Calculated properties

1. copper thiochromite (space group Fd-3m, no. 227): r2SCAN, harmonic softest optical mode frequency at the Γ point (r2SCAN, negative for an unstable mode) 121 cm-1, highest optical phonon frequency at the Gamma point calculated with r2SCAN without LO/TO splitting 384 cm-1, lowest wavenumber of the cell-doubling phonons calculated with r2SCAN (negative if imaginary) 75 cm-1, frequency of the most unstable phonon mode from r2SCAN (negative, or 0 if all modes are stable) 0 cm-1, maximum phonon frequency (r2SCAN) 384 cm-1, mode-averaged phonon frequency ω_avg from the r2SCAN meta-GGA 236 cm-1
2. CrB-type ThPt: r2SCAN, harmonic softest optical mode frequency at the Γ point (r2SCAN, negative for an unstable mode) 61 cm-1, highest optical phonon frequency at the Gamma point calculated with r2SCAN without LO/TO splitting 119 cm-1, lowest wavenumber of the cell-doubling phonons calculated with r2SCAN (negative if imaginary) 26 cm-1, frequency of the most unstable phonon mode from r2SCAN (negative, or 0 if all modes are stable) 0 cm-1, maximum phonon frequency (r2SCAN) 136 cm-1, mode-averaged phonon frequency ω_avg from the r2SCAN meta-GGA 86 cm-1
3. PbTi(BO3)2 (space group R-3, no. 148): r2SCAN+rVV10, harmonic softest optical mode frequency at the Γ point (r2SCAN, negative for an unstable mode) 82 cm-1, highest optical phonon frequency at the Gamma point calculated with r2SCAN without LO/TO splitting 1230 cm-1, lowest wavenumber of the cell-doubling phonons calculated with r2SCAN (negative if imaginary) 46 cm-1, frequency of the most unstable phonon mode from r2SCAN (negative, or 0 if all modes are stable) 0 cm-1, maximum phonon frequency (r2SCAN) 1374 cm-1, mode-averaged phonon frequency ω_avg from the r2SCAN meta-GGA 503 cm-1
4. D88 Zr5Si3: r2SCAN, harmonic softest optical mode frequency at the Γ point (r2SCAN, negative for an unstable mode) 101 cm-1, highest optical phonon frequency at the Gamma point calculated with r2SCAN without LO/TO splitting 366 cm-1, lowest wavenumber of the cell-doubling phonons calculated with r2SCAN (negative if imaginary) 76 cm-1, frequency of the most unstable phonon mode from r2SCAN (negative, or 0 if all modes are stable) 0 cm-1, maximum phonon frequency (r2SCAN) 366 cm-1, mode-averaged phonon frequency ω_avg from the r2SCAN meta-GGA 214 cm-1
5. Bi6NbO12 (space group R-3, no. 148): r2SCAN+rVV10, harmonic softest optical mode frequency at the Γ point (r2SCAN, negative for an unstable mode) 68 cm-1, highest optical phonon frequency at the Gamma point calculated with r2SCAN without LO/TO splitting 745 cm-1, lowest wavenumber of the cell-doubling phonons calculated with r2SCAN (negative if imaginary) -30 cm-1, frequency of the most unstable phonon mode from r2SCAN (negative, or 0 if all modes are stable) -30 cm-1, maximum phonon frequency (r2SCAN) 745 cm-1
6. magnesium nitride (space group Ia-3, no. 206): r2SCAN, harmonic softest optical mode frequency at the Γ point (r2SCAN, negative for an unstable mode) 208 cm-1, highest optical phonon frequency at the Gamma point calculated with r2SCAN without LO/TO splitting 626 cm-1, lowest wavenumber of the cell-doubling phonons calculated with r2SCAN (negative if imaginary) 122 cm-1, frequency of the most unstable phonon mode from r2SCAN (negative, or 0 if all modes are stable) 0 cm-1, maximum phonon frequency (r2SCAN) 678 cm-1, mode-averaged phonon frequency ω_avg from the r2SCAN meta-GGA 393 cm-1
7. ZrTi2Ge (space group Cmcm): r2SCAN, harmonic softest optical mode frequency at the Γ point (r2SCAN, negative for an unstable mode) 100 cm-1, highest optical phonon frequency at the Gamma point calculated with r2SCAN without LO/TO splitting 290 cm-1, lowest wavenumber of the cell-doubling phonons calculated with r2SCAN (negative if imaginary) 60 cm-1, frequency of the most unstable phonon mode from r2SCAN (negative, or 0 if all modes are stable) 0 cm-1, maximum phonon frequency (r2SCAN) 291 cm-1, mode-averaged phonon frequency ω_avg from the r2SCAN meta-GGA 189 cm-1
8. Ba3Ti2O7 (space group Fmm2, no. 42): r2SCAN, harmonic softest optical mode frequency at the Γ point (r2SCAN, negative for an unstable mode) 79 cm-1, highest optical phonon frequency at the Gamma point calculated with r2SCAN without LO/TO splitting 616 cm-1, lowest wavenumber of the cell-doubling phonons calculated with r2SCAN (negative if imaginary) 36 cm-1, frequency of the most unstable phonon mode from r2SCAN (negative, or 0 if all modes are stable) 0 cm-1, maximum phonon frequency (r2SCAN) 755 cm-1, mode-averaged phonon frequency ω_avg from the r2SCAN meta-GGA 295 cm-1
9. β-silicon nitride: r2SCAN, harmonic softest optical mode frequency at the Γ point (r2SCAN, negative for an unstable mode) 185 cm-1, highest optical phonon frequency at the Gamma point calculated with r2SCAN without LO/TO splitting 1068 cm-1, lowest wavenumber of the cell-doubling phonons calculated with r2SCAN (negative if imaginary) 101 cm-1, frequency of the most unstable phonon mode from r2SCAN (negative, or 0 if all modes are stable) 0 cm-1, maximum phonon frequency (r2SCAN) 1144 cm-1, mode-averaged phonon frequency ω_avg from the r2SCAN meta-GGA 625 cm-1 [experiment: highest zone-centre phonon = 1045 cm⁻¹ (beta, ceramic, 300 K, micro-Raman)]
10. As2Se5 (space group Fdd2): r2SCAN+rVV10, harmonic softest optical mode frequency at the Γ point (r2SCAN, negative for an unstable mode) 27 cm-1, highest optical phonon frequency at the Gamma point calculated with r2SCAN without LO/TO splitting 299 cm-1, lowest wavenumber of the cell-doubling phonons calculated with r2SCAN (negative if imaginary) 4 cm-1, frequency of the most unstable phonon mode from r2SCAN (negative, or 0 if all modes are stable) -9 cm-1, maximum phonon frequency (r2SCAN) 301 cm-1
11. Ni5CoS8 (space group R-3m, no. 166): r2SCAN, harmonic softest optical mode frequency at the Γ point (r2SCAN, negative for an unstable mode) 155 cm-1, highest optical phonon frequency at the Gamma point calculated with r2SCAN without LO/TO splitting 416 cm-1, lowest wavenumber of the cell-doubling phonons calculated with r2SCAN (negative if imaginary) 87 cm-1, frequency of the most unstable phonon mode from r2SCAN (negative, or 0 if all modes are stable) 0 cm-1, maximum phonon frequency (r2SCAN) 416 cm-1, mode-averaged phonon frequency ω_avg from the r2SCAN meta-GGA 267 cm-1
12. CaCu3Pt4O12 (space group Im-3, no. 204): harmonic phonons (r2SCAN, with PBEsol+U's Born charges) softest optical mode frequency at the Γ point (r2SCAN, negative for an unstable mode) -73 cm-1, highest optical phonon frequency at the Gamma point calculated with r2SCAN without LO/TO splitting 655 cm-1, lowest wavenumber of the cell-doubling phonons calculated with r2SCAN (negative if imaginary) -43 cm-1, frequency of the most unstable phonon mode from r2SCAN (negative, or 0 if all modes are stable) -73 cm-1, maximum phonon frequency (r2SCAN) 671 cm-1